Simulation summary

| Crystal | Space group | System | Theory | Remark | Result | expt. |
|---|---|---|---|---|---|---|
| KCaCl3 (potassium calcium chloride) | Pm-3m, cubic | (110) slab | r2SCAN+rVV10 | perhaps lowered by a distortion | surface energy 0.29 J/m² | - |
| K2Te | Fm-3m | - | r2SCAN+rVV10 | - | density 2.55 g/cm³; energy above competing phases -159 meV/atom; cohesive energy 2.65 eV/atom | density 2.51 g/cm³ (fluorite, X-ray), cohesive energy 2.52 eV per atom (heats of formation) |
| tetragonal spinel cobalt manganite | - | transition: Néel | HSE06 fit to orders | - | Curie-Weiss temperature by the fit to orders in HSE06 -352 K | - |
| ordered In0.5Al0.5Sb | I-42d, tetragonal | - | r2SCAN+rVV10 | - | formation energy -0.22 eV per atom | - |
| zinc blende beryllium selenide | - | - | derived from the RPA on a second structure type (on r2SCAN's orbitals) | - | absolute RPA energy difference from the rock-salt form 607 meV per atom | - |
| kolbeckite (ScPO4·2H2O) | - | - | the RPA on the volume (on r2SCAN's orbitals) | - | volume by the RPA 10.32 Å³ per atom | volume 10.27 Å³/atom (293 K, diffraction) |
| CuMnGaSe3 | Cm | - | r2SCAN+rVV10 | - | shear modulus 22 GPa; Young's modulus 60 GPa | - |
| NbTe4 | P4/mcc | - | r2SCAN+DMFT at 600 K with a fixed double counting | - | magnetic ions' share of the states at the poorer edge of the gap by DMFT, taken as 0 if there is no gap or a wide band sets it 0.00 % | - |
| fluorite-type In2Pt | - | (331) slab | r²SCAN | - | work function 4.31 eV | - |
| Co3FeGe | Cmcm, orthorhombic | - | r²SCAN | - | volume 11.4 Å³ per atom | - |
| InNiDy4 | F-43m, cubic | - | r²SCAN | - | bulk modulus 62 GPa | - |
| SiTe | Cmc21 | - | HSE06 | - | computed least direct gap 1.08 eV; computed band gap with spin-orbit coupling 0.92 eV | SiTe (amorphous): optical gap 1.24 eV (mobility edge to mobility edge transition, pump-probe reflectivity) |
| Cu2Y3 | P4/mbm, tetragonal | (210) slab | r²SCAN | - | surface energy 1.12 J/m² | - |
| Li2S | P63/mmc | - | r²SCAN | - | net magnetic moment 0.00 μB per atom | - |
| VPt3 | Pm-3m | (221) surface | r²SCAN | - | work function 4.86 eV | - |
| FeTlO3 | Pnma, orthorhombic | start: HSE06 | G0W0@HSE06 | - | band gap by G0W0 from HSE06 1.78 eV; least direct gap within one spin by G0W0 from HSE06 2.16 eV; splitting of the conduction edge between the spins by G0W0 from HSE06 0.00 eV; splitting of the valence edge between the spins by G0W0 from HSE06 0.00 eV | - |
| D024 Pt3Zr | P63/mmc, hexagonal | - | r²SCAN | - | density 17.25 g/cm³; energy above competing phases -139 meV/atom; cohesive energy 6.78 eV/atom; states at Fermi level 0.11 per eV per atom | - |
| Pd5Ti3 | P4/mmm, tetragonal | - | r²SCAN | - | shear modulus 48.3 GPa; Young's modulus 133 GPa | - |
| SrAs2O6 | P-31m, trigonal | - | r2SCANh | - | computed least direct gap 5.77 eV; density 4.99 g/cm³; energy above competing phases -88 meV/atom | - |
| Ag3Cl2F | I4/mmm, tetragonal | - | r²SCAN | - | formation energy -0.80 eV per atom | - |
| AuMoTi2 | P4/mmm, tetragonal | - | r²SCAN | - | shear modulus 46 GPa; Young's modulus 126 GPa | - |
| Rb4As2S5 | Cc, monoclinic | (100) slab | r²SCAN | - | surface energy 0.17 J/m² | - |
| K3SiTe3 | C2/m, monoclinic | - | HSE06 | - | computed least direct gap 2.88 eV | - |
| Mg3NF3 | Pm-3m, cubic | (310) slab | r²SCAN | - | surface energy 1.25 J/m² | - |
| Mn5TiP6O24 | P1, triclinic | - | r2SCAN+U | the magnetic order is undecided | largest atomic moment 4.23 μB; magnetisation 0.35 T; lead of parallel spins over the best other order -2 meV per magnetic atom | - |
| Ti8GaN4 | I4/m, tetragonal | - | r²SCAN | - | density 5.20 g/cm³; energy above competing phases 49 meV/atom; cohesive energy 5.96 eV/atom; states at Fermi level 0.51 per eV per atom | - |
| Bi4SnPo7 | P-3m1, trigonal | - | r2SCAN+rVV10 | - | shear modulus 21 GPa; Young's modulus 52 GPa | - |
| InBa2SbS5 | Pnma, orthorhombic | (011) slab | r2SCAN+rVV10 | - | ionization potential 4.87 eV | - |
| Ti5Si3 | P63/mcm | - | r²SCAN | - | net magnetic moment 0.00 μB per atom | - |
| Sr7ZrB6O18 | R-3, rhombohedral | - | the RPA on formation and cohesion (on r2SCAN's orbitals) | from hcp Zr | formation energy by the RPA -3.15 eV per atom | - |
| LiTcO4 (lithium pertechnetate) | P21/c, monoclinic | - | HSE06 | - | computed band gap 4.63 eV | - |
| 1T-SnSeS | - | - | r2SCAN+rVV10 | - | density 5.15 g/cm³; energy above competing phases 14 meV/atom; cohesive energy 3.55 eV/atom | - |